DFT results

crystal; symmetry; case; experiment; functional; remark; result
Ca6SnO8; Fm-3m; at 3 GPa; -; r2SCAN meta-GGA; -; volume 14 Å³ per atom
CdGeAsP; I212121; -; -; DFT-LDA; -; "energy of mixing from CdGeP2 and CdGeAs2 in the I-42d structure 5.580 meV/atom; highest zone-centre vibration of the computed cell 356.6 cm⁻¹"
monoclinic ordered Sr0.5Ca0.5I2; P2/m; (100) in-plane biaxial strain of +1%; -; rev-vdW-DF2; -; lowest optical phonon at the zone centre (negative if imaginary) 35.19 cm⁻¹
tetragonal ordered YOCl0.5I0.5; P4mm; -; -; HSE06 hybrid DFT; -; calculated band gap 4.6 eV
NiAgZn5; P4/mmm; -; -; MACE-MPA-0 (machine-learned potential); -; volume 15 Å³ per atom
cubic Mn2GaGe; Fm-3m; -; -; PET-OMat-S (machine-learned potential); -; "elastic constant C11 100.7 GPa; elastic constant C12 149.2 GPa; elastic constant C44 18.18 GPa"
AgInSTe; Cc; -; -; r2SCAN+SOC; -; formation energy -0.5 eV per atom
GaB4N4P; R3m; -; -; DFT (PBEsol); -; volume 8 Å³ per atom
rhombohedral MgSnSe3; R-3; -; -; DFT (PBEsol); -; "shear modulus (Hill average) 21.18 GPa; Young's modulus (Hill average) 56.71 GPa; elastic constant C11 96.73 GPa; elastic constant C12 50.49 GPa; elastic constant C13 38.86 GPa"
rhombohedral MgGa2SiO6; R3; -; -; DFT (PBEsol); -; volume 9 Å³ per atom
Zn2PtAg; P4/mmm; -; -; r2SCAN meta-GGA; -; "density 12.22 g/cm³; mean distance to the nearest neighbour 2.682 Å; lattice constant a 4.532 Å; lattice constant c 2.869 Å; mean distance from the Zn site to its 14 nearest neighbours 2.858 Å"
orthorhombic Co4HfNbSi4; Cmmm; -; -; r2SCAN+rVV10; -; volume 13 Å³ per atom
monoclinic Ag6AsPS8; Pm; -0.8% uniaxial deformation along [100]; -; DFT (PBEsol); -; calculated band gap 0.5 eV
Sr2CaO3; P-3m1; +1% biaxial strain in the (0001) plane; -; rigid-ion Morse (force field); -; volume 16 Å³ per atom
trigonal TaWSe3Te; P3m1; +1.5% [0001]/[1-100] shear strain; -; rVV10; -; "density of states within about 0.2 eV of the Fermi level 0.564 states/eV per atom; energy relative to the unstrained cell 0.166 meV/atom; shear stress 0.148 GPa"
orthorhombic InB4P4Sb; Imm2; -; -; r2SCAN meta-GGA; -; formation energy 0.0 eV per atom
Mo6RhAg; Pm-3; -; -; DFT (PBEsol); -; formation energy 0.2 eV per atom
CaZn3S2Se2; R3m; -; -; MS0; -; formation energy -0.9 eV per atom
fergusonite YNbO4; -; -; volume = 12.22 Å³/atom (diffraction); HSE06 hybrid DFT; -; volume 12 Å³ per atom
rhombohedral ordered CdS0.4Se0.6; R3m; (0001) in-plane biaxial strain of +0.5%; -; r2SCAN meta-GGA; without LO-TO splitting; highest zone-center phonon frequency 287 cm⁻¹
tetragonal SrIrNiP2; I-4m2; constrained to the CaIrNiP2 lattice; -; DFT (PBEsol); -; "mean distance to the nearest neighbour 2.454 Å; mean distance from the Sr site to its 16 nearest neighbours 3.053 Å"
rhombohedral Pb4SnSTe4; R3m; -; -; DFT-LDA; -; volume 30 Å³ per atom
orthorhombic ordered Cd0.4Zn0.6S0.4Se0.6; Imm2; (001) in-plane biaxial strain of +1%; -; HSE06 hybrid DFT; -; calculated smallest direct gap 2.034 eV
rhombohedral Mg3Nb2O8; R-3m; -; -; DFT (PBEsol); doubtful; mean electron effective mass 2.24 electron masses
Zr3Mg; Pmmm; -; -; r2SCAN-L; -; density of states within about 0.2 eV of the Fermi level 1.065 states/eV per atom
hexagonal ScSi2; P6/mmm; -; -; DFT (PBEsol); -; "density of states within about 0.2 eV of the Fermi level 0.581 states/eV per atom; mean Fermi velocity 6.091 10⁵ m/s"
rhombohedral CaMgPt2O6; R3; -; -; MACE-MPA-0+D3(BJ) (machine-learned potential); -; bulk modulus 172 GPa
rhombohedral CsTlO2; R-3m; (0001) in-plane biaxial strain of -0.75%; -; DFT-LDA; -; "lowest optical phonon at the zone centre (negative if imaginary) 53.79 cm⁻¹; mean electronic relative permittivity 5.558; long-wavelength refractive index (mean over directions) 2.358"
tetragonal GeSe; I4/m; -; GeSe (orthorhombic, Pnma): density = 5.52 g/cm³; r2SCAN+rVV10; -; "lattice constant a 11.08 Å; lattice constant c 3.645 Å; density 4.503 g/cm³; mean distance to the nearest neighbour 2.521 Å; mean distance from Ge to its 3 nearest neighbours 2.562 Å"
tetragonal TlGa2AlAs4; I-42m; -; -; DFT (PBEsol); -; formation energy -0.2 eV per atom
trigonal Al2BP3; P3m1; -; -; r2SCAN meta-GGA; -; "lowest optical phonon at the zone centre (negative if imaginary) 100.6 cm⁻¹; mean lattice thermal conductivity at 300 K 31.00 W/(m K); lattice thermal conductivity across the c axis at 300 K 29.74 W/(m K); lattice thermal conductivity along the c axis at 300 K 33.53 W/(m K); mean lattice thermal conductivity at 300 K with a single isotope of each element 31.13 W/(m K)"
Sc2S2Te; Immm; -; -; MACE-MPA-0 (machine-learned potential); -; volume 25 Å³ per atom